First-principles data

| formula | space group | system | theory | remark | result | observed |
|---|---|---|---|---|---|---|
| B2 HfCo | Pm-3m | (110) surface, 13.2 Å film | DFT-PBE | not the ground state; doubtful | net spin moment 0.16 μB per atom | - |
| 4H-stannic selenide | P6₃mc | two-dimensional (2D) nanosheet, 3L | r2SCAN+D3(BJ) | - | calculated smallest direct gap 1.047 eV | bulk SnSe2 (P-3m1): smallest direct gap = 1.62 eV (optical measurement) |
| Hg₃Te₂Br₂ | I2₁3 | - | HSE06@PBE | - | calculated widest band gap in the vicinity of the Fermi level 2.784 eV; calculated energy gap between occupied and unoccupied states 2.784 eV | band gap = 2.5 eV |
| TaSiC₂ | P6₃mc | (11-20) face, 8.0 Å thick layer | DFT-PBE | - | workfunction 3.95 eV | - |
| CdHg₄ZnSe₆ | Cm | - | Stillinger-Weber (force field) | - | atomic volume 27.1 A^3/atom | - |
| SnSi₂Ge₃ | Imm2 | - | DFT-PBE | doubtful: the gap is so narrow that the bands may be inverted | direction-averaged hole mass mh (harmonic mean) 0.047 m₀ | - |
| WMoC₂ | P-3m1 | (10-10) face, 7.6 Å thick layer | DFT-PBE | - | avg. NN distance rNN 2.141 Å; slab thickness between the outermost nuclei 6.246 Å; minimum interatomic distance 2.099 Å | - |
| tetragonal YBa₂Cu₃O₆ | - | (101) face, 3.7 Å thick layer | DFT-PBE | - | γ_surf 0.74 J m-2 | - |
| AlNbO4 | Cmmm | (010) surface, 9.7 Å film | DFT-PBEsol | - | E_vac − E_CBM 5.60 eV | - |
| Al3GaPBi2Sb | Cm | - | DFT-PBE | - | effective mass of electrons 0.03 m₀ | - |
| zinc-blende HgSe | F-43m | (110) surface, 6.5 Å film | DFT-HSE06 | - | E_vac − E_CBM 4.37 eV | - |
| Sb2STe2 | - | neutral Sb vacancy (3-fold site) in a sheet, 35-atom cell, from the pure elements | DFT-PBEsol | - | energy of formation 1.43 eV | - |